Computed values

DFT-PBE gives Zr2Rh2BiSb [R3m] (+1% uniaxial strain along [0001]) an a-axis lattice constant of 4.497 Å, a cell parameter along the c axis of 22.38 Å, a mass density of 9.141 g/cm³, an average nearest-neighbour interatomic distance of 2.741 Å, a d_min(Bi–first shell) of 2.786 Å and a maximum distance from Bi to its first-shell neighbors of 2.824 Å.
r²SCAN+D3(BJ) gives TiPtS4 [P2/m] an a-axis lattice constant of 5.641 Å, a b of 3.485 Å, a cell parameter along the c axis of 5.829 Å, a mass density of 5.381 g/cm³, an average nearest-neighbour interatomic distance of 2.403 Å and a conventional unit cell angle β of 91.40 degrees.
DFT-r2SCAN predicts that Na3LiNb4O12 [C2] has an a-axis lattice constant of 5.554 Å, a b of 9.019 Å, a cell parameter along the c axis of 10.77 Å, a mass density of 3.938 g/cm³, an average nearest-neighbour interatomic distance of 1.973 Å and a conventional unit cell angle β of 90.88 degrees.
DFT-PBEsol predicts that KLaTi2O6 [P4/mmm] (-1.2% biaxial strain in the (001) plane) has an a-axis lattice constant of 3.840 Å, a cell parameter along the c axis of 7.875 Å, a mass density of 5.288 g/cm³, an average nearest-neighbour interatomic distance of 2.083 Å, a d_min(K–first shell) of 2.715 Å and a maximum distance from K to its first-shell neighbors of 2.869 Å.
DFT-PBEsol predicts that wurtzite SiGe [P63mc] (-2.4% uniaxial strain along [11-20]) has an a-axis lattice constant of 3.894 Å, a cell parameter along the c axis of 6.460 Å, a mass density of 4.004 g/cm³, an average nearest-neighbour interatomic distance of 2.373 Å, a d_min(Si–first shell) of 2.373 Å and a maximum distance from Si to its first-shell neighbors of 2.406 Å.
rev-vdW-DF2 gives Ge8S2Se5Te [Pm] (+1% uniaxial strain along [100]) an a-axis lattice constant of 8.845 Å, a b of 3.877 Å, a cell parameter along the c axis of 11.05 Å, a mass density of 5.119 g/cm³, an average nearest-neighbour interatomic distance of 2.551 Å and a d_min(Te–first shell) of 2.753 Å.
DFT-PBE predicts that ScAlSi2O7 [C2] has an a-axis lattice constant of 6.345 Å, a b of 8.227 Å, a cell parameter along the c axis of 4.634 Å, a mass density of 3.373 g/cm³, an average nearest-neighbour interatomic distance of 1.706 Å and a conventional unit cell angle β of 102.2 degrees.
DFT-PBE predicts that SrPbSn2O6 [I-42m] has an a-axis lattice constant of 5.756 Å, a cell parameter along the c axis of 8.379 Å, a mass density of 7.517 g/cm³ and an average nearest-neighbour interatomic distance of 2.195 Å.
DFT-PBEsol predicts that a sheet of SnPtSe4 has an a-axis lattice constant of 3.754 Å, a b of 6.486 Å, an average nearest-neighbour interatomic distance of 2.539 Å, a thickness between the outermost atoms of 3.000 Å, a d_min(Pt–first shell) of 2.510 Å and a maximum distance from Pt to its first-shell neighbors of 2.510 Å.
DFT-PBE gives hcp Cu [P6_3/mmc] an a-axis lattice constant of 2.571 Å, a cell parameter along the c axis of 4.195 Å, a mass density of 8.788 g/cm³ and an average nearest-neighbour interatomic distance of 2.569 Å. As measured, Cu (Fm-3m) has a density of 8900 kg/m³ (300 K).
DFT (LDA) predicts that Pt8Ge3Si5 [Pm] has an a-axis lattice constant of 5.608 Å, a b of 3.613 Å, a cell parameter along the c axis of 11.94 Å, a mass density of 13.17 g/cm³, an average nearest-neighbour interatomic distance of 2.419 Å and a conventional unit cell angle β of 90.19 degrees.
DFT-PBEsol predicts that K2La2SiC3O12 [Pm] (+1.5% biaxial strain in the (001) plane) has an a-axis lattice constant of 6.429 Å, a b of 5.371 Å, a cell parameter along the c axis of 8.129 Å, a mass density of 3.621 g/cm³, an average nearest-neighbour interatomic distance of 1.605 Å and a d_min(C–first shell) of 1.270 Å.
DFT-PBEsol gives Ti4Ir7Co [C2/m] (at 2.5 GPa) an a-axis lattice constant of 8.556 Å, a b of 5.083 Å, a cell parameter along the c axis of 8.790 Å, a mass density of 14.79 g/cm³, an average nearest-neighbour interatomic distance of 2.583 Å and a d_min(Ir–first shell) of 2.390 Å.
DFT (LDA) gives Y2CoGa8 [P4/mmm] (+1.6% biaxial strain in the (110) plane) an a-axis lattice constant of 4.138 Å, a cell parameter along the c axis of 11.03 Å, a mass density of 6.985 g/cm³, an average nearest-neighbour interatomic distance of 2.680 Å, a d_min(Co–first shell) of 2.429 Å and a maximum distance from Co to its first-shell neighbors of 2.429 Å. Measurements on unstrained Y2CoGa8 (tetragonal Ho2CoGa8 type, P4/mmm) find a = 4.249, c = 11.053 Å (powder XRD).
DFT-PBEsol gives TiSi [Pm-3m] (at 1.5 GPa) an a-axis lattice constant of 3.067 Å, a mass density of 4.370 g/cm³, an average nearest-neighbour interatomic distance of 2.656 Å and a mean Ti-site bond distance (CN = 8) of 2.656 Å. When TiSi (Pnma) at ambient pressure is measured, the density is 4.21 g/cm³ (X-ray).
rev-vdW-DF2 gives CdMgS2 [P-6m2] an a-axis lattice constant of 4.198 Å, a cell parameter along the c axis of 13.95 Å, a mass density of 3.132 g/cm³ and an average nearest-neighbour interatomic distance of 2.447 Å.